Calculated properties

| compound | space group | system | theory | remark | result | experiment |
|---|---|---|---|---|---|---|
| PbSrF4 | R-3m, no. 166 | (0001) biaxial strain, ε_∥ = +2%, ε_⊥ = 0 | GGA-PBE | doubtful | hole effective mass (harmonic mean over directions) 6.401 m₀ | - |
| ordered MgS0.25Se0.25Te0.5 | Cm, no. 8 | - | GGA-PBEsol | - | mean distance between the magnesium site and the 4 closest atoms 2.653 Å | - |
| Sn2Ge2C | Cm, no. 8 | - | GGA-PBE | doubtful | near-Fermi-level density of states (DOS, window half-width ≈ 0.2 eV) 0.101 states/eV per atom | - |
| Pb3SeTe2 | P-6m2 | - | HSE06@PBE | - | computed minimum direct energy gap 0.852 eV | - |
| Ga2CuAuO4 | P-6m2, no. 187 | - | PW91 | - | hole effective mass (harmonic mean over directions) 0.432 m₀ | - |
| Pt2Ge | P6_3/mmc, no. 194 | pressure: 4.5 GPa | revPBE | - | near-Fermi-level density of states (DOS, window half-width ≈ 0.2 eV) 0.575 states/eV per atom | - |
| ordered BaZr0.5Ti0.5O3 | P4/mmm, no. 123 | under biaxial strain of -0.75% in the (001) plane | GGA-PBE | - | unit cell dimension a 5.773 Å; unit-cell edge length c 4.170 Å; ρ 6.090 g cm⁻³; average nearest-neighbor distance ⟨d_NN⟩ 2.191 Å; shortest Ba nearest-neighbour distance 2.887 Å; longest Ba–neighbour distance in the first coordination sphere 2.919 Å | - |
| 2H-MoTe2 | P63/mmc | +3.6% uniaxial strain along [1-100], other dimensions held | r2SCAN+rVV10 | - | electron effective mass 0.76 m₀ | - |
| bcc wolfram | - | under biaxial strain of -2% in the (001) plane | GGA-PBEsol | - | ρ 19.86 g cm⁻³; average nearest-neighbor distance ⟨d_NN⟩ 2.714 Å; shortest W nearest-neighbour distance 2.714 Å; longest W–neighbour distance in the first coordination sphere 2.714 Å; strain perpendicular to the (001) plane 1.772 % | unstrained W (Im-3m): density 19.3 g/cm³ (bulk) |
| NiRbSbO4 | R-3, no. 148 | - | r²SCAN | - | largest atomic spin magnetic moment 1.680 μB | - |
| Sr2ZrTiO6 | P4/mmm | - | HSE | - | computed minimum direct energy gap 3.982 eV | - |
| alpha-cobalt metal | P6_3/mmc, no. 194 | under biaxial strain of +1.6% in the (0001) plane | WC | - | magnetic moment per atom 1.61 μB per atom | unstrained Co (P63/mmc): saturation moment per atom 1.71 μB |
| Ba3TaTi2O9 | Cmmm | +1% uniaxial strain along [001] | SevenNet-l3i5 (machine-learned potential) | - | cell volume per atom 13.6 A^3/atom | - |
| Co6Cu | R-3m | - | GGA-PBEsol | - | near-Fermi-level density of states (DOS, window half-width ≈ 0.2 eV) 0.966 states/eV per atom; spin polarization ratio near the Fermi energy -67.34 %; largest atomic spin magnetic moment 1.655 μB | - |
| WSSe | - | two-dimensional crystal, in-plane uniaxial ε = +2%, ⊥ shortest lattice translation | PBE0@PBE | - | electron affinity (EA) 3.16 eV | - |
| rock salt tantalum(IV) carbide | Fm-3m, no. 225 | [001] axis strained uniaxially by -1.5% | GGA-PBEsol | - | ρ 14.78 g cm⁻³; average nearest-neighbor distance ⟨d_NN⟩ 2.188 Å; shortest C nearest-neighbour distance 2.188 Å; longest C–neighbour distance in the first coordination sphere 2.226 Å; average transverse strain 0.179 % | unstrained TaC (cubic, Fm-3m): density 14.5 g/cm³ (293 K) |
| PbZrBa2O6 | I4/m, no. 87 | - | GGA-PBEsol | doubtful: the cell is unstable against strain in DFT | single-crystal elastic constant C11 226.9 GPa; single-crystal elastic constant C12 85.99 GPa; single-crystal elastic constant C13 91.70 GPa; single-crystal elastic constant C33 262.2 GPa; single-crystal elastic constant C44 -15.49 GPa | - |
| ordered In0.4Ga0.2Al0.4N | R3m, no. 160 | - | PET-OMat-S (machine-learned potential) | - | single-crystal elastic constant C44 70.05 GPa | - |
| B2 ScMg | - | starting from the CsCl-type structure | GGA-PBEsol | - | cell volume per atom 22.6 A^3/atom | - |
| SnGeSiN4 | I2_12_12_1, no. 24 | - | GGA-PBEsol | doubtful | formation enthalpy -0.37 eV atom⁻¹ | - |
| InVO4 (indium orthovanadate) | I4_1/a, no. 88 | lattice fixed to that of YVO4 | PBE+U | - | hole effective mass (harmonic mean over directions) 1.963 m₀ | - |
| InSbTe3 | R3m, no. 160 | - | PBE+D3(BJ) | - | cell volume per atom 30.8 A^3/atom | - |
| TaNbC2 | P-6 | - | PET-OMat-S (machine-learned potential) | - | formation enthalpy -0.13 eV atom⁻¹ | - |
| WMo3S8 | Imm2 | +1.6% biaxial strain in the (010) plane, other dimensions held | GFN1-xTB (tight binding) | doubtful: it relaxed to a cell whose proportions differ from the given one's by over 8% | hole effective mass (harmonic mean over directions) 0.909 m₀; strain energy E_s 5.581 meV/atom; average in-plane normal stress (+ tensile, − compressive) 3.077 GPa | - |
| PtHfS4 | P2/m, no. 10 | [001] axis strained uniaxially by -0.8% | PBE+D3(BJ) | - | cell volume per atom 19.7 A^3/atom | - |
| BiVO4 (bismuth vanadium tetraoxide) | Cmmm, no. 65 | lattice fixed to that of InVO4 | LDA | doubtful | near-Fermi-level density of states (DOS, window half-width ≈ 0.2 eV) 0.120 states/eV per atom | - |
| AlRuLa2O6 | P4/mmm, no. 123 | - | LDA | - | unit cell dimension a 5.430 Å; unit-cell edge length c 3.776 Å; ρ 7.484 g cm⁻³; average nearest-neighbor distance ⟨d_NN⟩ 2.030 Å; shortest O nearest-neighbour distance 1.850 Å; longest O–neighbour distance in the first coordination sphere 1.990 Å | - |
| ordered InP0.2As0.8 | Cm, no. 8 | - | r²SCAN | doubtful: the gap is so narrow that the bands may be inverted | hole effective mass (harmonic mean over directions) 0.052 m₀ | - |
| NiCrCa2O5 | Ima2, no. 46 | - | PBE+U | - | cell volume per atom 12.8 A^3/atom | - |
| Au2AgSn3 | R-3c | - | SevenNet-0 (machine-learned potential) | - | lowest ω_opt(Γ) (< 0 if imaginary) 12.58 cm⁻¹ | - |
| ordered WS0.5Se1.5 | P-3m1, no. 164 | ordered, space group P-3m1, 5% unlike pairs | PBE+D3(BJ) | - | ρ 9.187 g cm⁻³; average nearest-neighbor distance ⟨d_NN⟩ 2.493 Å; unit cell dimension a 3.245 Å; unit-cell edge length c 25.24 Å | - |
| Zr2VS3Se3 | P3m1, no. 156 | - | PBE+D3(BJ) | - | ρ 4.918 g cm⁻³; average nearest-neighbor distance ⟨d_NN⟩ 2.549 Å; unit cell dimension a 3.567 Å; unit-cell edge length c 17.36 Å; mean distance between the zirconium site and the 6 closest atoms 2.570 Å | - |